Calculated properties

r2SCAN run on monoclinic Bi2Li6O7 (No. 14) finished: atomic volume = 12 Å^3/atom
r2SCAN run on tetragonal InSc6Zn (No. 123) finished: average Bader volume of Sc = 16.2 Å³, average Bader volume of Zn = 34.2 Å³, average Bader volume of In = 39.9 Å³
r2SCAN run on rhombohedral AlCa4Ga2 (No. 166) finished: minimum calcium–gallium bond distance d_min = 3.11 Å, minimum calcium–aluminum bond distance d_min = 3.18 Å
r2SCAN run on tetragonal GdIrSi3 (No. 107) finished: partial DOS of Gd 5d states at E_F per eV and Gd atom = 0.23, partial DOS of Gd 4f states at E_F per eV and Gd atom = 0.074, partial DOS of Ir 5d states at E_F per eV and Ir atom = 0.23, partial DOS of Si 3p states at E_F per eV and Si atom = 0.19
r2SCAN run on tetragonal CaLa2Pd4Sb3 (No. 115) finished: color coordinate L* = 74, a* value = 0.00, b* coordinate in CIELAB colour space = 4, C* value in CIELAB color space = 4
r2SCAN run on Ta6FeGa2 (P-62m) finished: average net Bader charge per Ta atom = 0.62 e, average net Bader charge per Fe atom = -1.46 e, average net Bader charge per Ga atom = -1.14 e
r2SCAN run on Tm3Ni6Si2 (Im-3m) finished: partial DOS of Tm 5d states at E_F per eV and Tm atom = 0.19, partial DOS of Ni 3d states at E_F per eV and Ni atom = 0.25, partial DOS of Si 3p states at E_F per eV and Si atom = 0.27
r2SCAN run on rhombohedral Al4Ir2LaNi (No. 166) finished: unscreened Drude plasma frequency ħω_p = 4.18 eV, unscreened plasma energy (minimum over polarisation directions) = 2.57 eV, lowest plasmon excitation energy = 16.09 eV, −ε_1/ε_2 at 633 nm = 0.22, fraction of incident sunlight absorbed by an opaque specimen = 41 %, fraction of daylight transmitted by a 10-nm-thick film = 30 %
r2SCAN run on monoclinic C3Cr4In3Sc2 (No. 15) finished: E_f = -0.3 eV per atom
r2SCAN run on orthorhombic ordered Hf0.5Ti0.5Si2 (No. 38) finished: color coordinate L* = 77, a* value = -1, b* coordinate in CIELAB colour space = 1, C* value in CIELAB color space = 1
r²SCAN+rVV10 run on rhombohedral Cl2La2Se (No. 166) finished: ⟨ε_2^inter⟩ (800–2500 nm) = 2.7
r2SCAN run on tetragonal AgAl2Zr (No. 123) finished: unscreened Drude plasma frequency ħω_p = 4.85 eV, unscreened plasma energy (minimum over polarisation directions) = 4.45 eV, lowest plasmon excitation energy = 15.20 eV, fraction of incident sunlight absorbed by an opaque specimen = 47 %, fraction of daylight transmitted by a 10-nm-thick film = 29 %, spectral width of the indefinite-permittivity range = 0.00 eV
r2SCAN run on tetragonal Al4Co3Rh (No. 123) finished: interband ε_2 at 3 eV = 9.9, interband ε_2 at 5 eV = 8.2
r²SCAN shifted to the HSE06 gap run on Ac2RuO5 (I4/m) finished: index of refraction at 589 nm for light polarized perpendicular to the c-axis = 2.46, RI at 589 nm (along c) = 2.74
r2SCAN run on triclinic AuF5Mg (No. 2) finished: ∂E_g/∂p = 27.6 meV/GPa, calculated band gap volume deformation potential = -0.89 eV, calculated dE_g^dir/d ln V = -0.53 eV, bulk modulus B = 32.4 GPa
r2SCAN run on monoclinic F3O2Pd2 (No. 15) finished: electric field gradient V_zz at O = -19.4 ×10²¹ V/m², asymmetry parameter η of the O EFG tensor = 0.18, magnitude of e²qQ/h at the O site = 12.0 MHz, highest zero-field quadrupole resonance frequency of the O nuclei = 3.57 MHz
r²SCAN+U+rVV10 run on monoclinic BiCrI6 (No. 5) finished: μ_Cr = 3.19 Bohr magnetons
r²SCAN+rVV10 run on monoclinic selenium disulphide (No. 5) finished: electric field gradient V_zz at Se = -64.1 ×10²¹ V/m², asymmetry parameter η of the Se EFG tensor = 0.32, electric field gradient V_zz at S = -24.5 ×10²¹ V/m², asymmetry parameter η of the S EFG tensor = 0.55, magnitude of e²qQ/h at the S site = 41.2 MHz, highest zero-field quadrupole resonance frequency of the S nuclei = 21.6 MHz
r²SCAN+U run on tetragonal GeMnO6Ti (No. 102) finished: ∂E_g/∂p = 23.3 meV/GPa, calculated band gap volume deformation potential = -5.56 eV, calculated dE_g^dir/d ln V = -6.23 eV, relative change in magnetic moment per unit volumetric strain, (dM/M)/(dV/V) = 0.50, bulk modulus B = 239 GPa
r²SCAN+rVV10 run on monoclinic AgSbSrTe3 (No. 11) finished: electric field gradient V_zz at Sb = -6.08 ×10²¹ V/m², asymmetry parameter η of the Sb EFG tensor = 0.12, magnitude of e²qQ/h at the Sb site = 79.8 MHz, highest zero-field quadrupole resonance frequency of the Sb nuclei = 23.9 MHz
r2SCAN run on MnFeCrO4 (P4122) finished: average on-site plus induced spin moment μ_s per Mn = 4.75 Bohr magnetons, average on-site plus induced spin moment μ_s per Fe = 4.72 Bohr magnetons, average on-site plus induced spin moment μ_s per Cr = 2.98 Bohr magnetons
r2SCAN run on orthorhombic InRu3Sc2 (No. 65) finished: E_f = -0.4 eV per atom
r2SCAN run on tetragonal Ir5PZr (No. 123) finished: wavelength of the dip in reflectivity = 570 nm, reflectivity at the bottom of the spectral dip = 44 %
r2SCAN run on cubic BPd6Zn2 (No. 225) finished: interband ε_2 at 0.5 eV = 22, interband ε_2 at 0.75 eV = 20, interband ε_2 at 1 eV = 25, interband ε_2 at 1.25 eV = 58, interband ε_2 at 1.5 eV = 40, interband ε_2 at 2 eV = 25
r2SCAN run on triclinic BrHg4In (No. 2) finished: color coordinate L* = 77, a* value = 1, b* coordinate in CIELAB colour space = -1, C* value in CIELAB color space = 2
r2SCAN run on ErSF (P4/nmm) finished: atomic volume = 16 Å^3/atom; vs expt.: volume = 15.94 Å³/atom (diffraction)
r²SCAN+U+rVV10 shifted to the HSE06 gap run on triclinic ordered Rb0.5K0.5FeBr4 (No. 2) finished: direct optical absorption onset E_onset at 1 μm⁻¹ = 3.09 eV, calculated absorption edge offset above E_g = 0.05 eV, direct optical absorption onset E_onset at 10 μm⁻¹ = 3.17 eV, α at 589 nm (direct transitions only) = 0.00 per μm, ideal solar cell efficiency η (thickness L = 0.5 μm, direct absorption) = 3.6 %
r²SCAN+U+rVV10 run on KYFeCl6 (C2) finished: μ_Fe = 3.63 Bohr magnetons
r2SCAN run on cubic As6Mg4Rh7 (No. 229) finished: unscreened Drude plasma frequency ħω_p = 2.57 eV, −ε_1/ε_2 at 633 nm = 0.04, fraction of incident sunlight absorbed by an opaque specimen = 47 %, fraction of daylight transmitted by a 10-nm-thick film = 24 %, ⟨ε_2^inter⟩ (800–2500 nm) = 24
r2SCAN run on hexagonal C2GeSbV4 (No. 187) finished: average net Bader charge per V atom = 1.27 e, average net Bader charge per Ge atom = -0.80 e, average net Bader charge per C atom = -1.82 e, average net Bader charge per Sb atom = -0.65 e
r2SCAN run on monoclinic MgSc2Sn3 (No. 15) finished: bulk elastic modulus = 66 GPa
r2SCAN run on SrMg5In2 (Immm) finished: elastic modulus c11 = 54.9 GPa, elastic modulus c12 = 20.5 GPa, elastic modulus c13 = 29.5 GPa, elastic modulus c22 = 80.8 GPa, elastic modulus c23 = 15.0 GPa, elastic modulus c33 = 71.4 GPa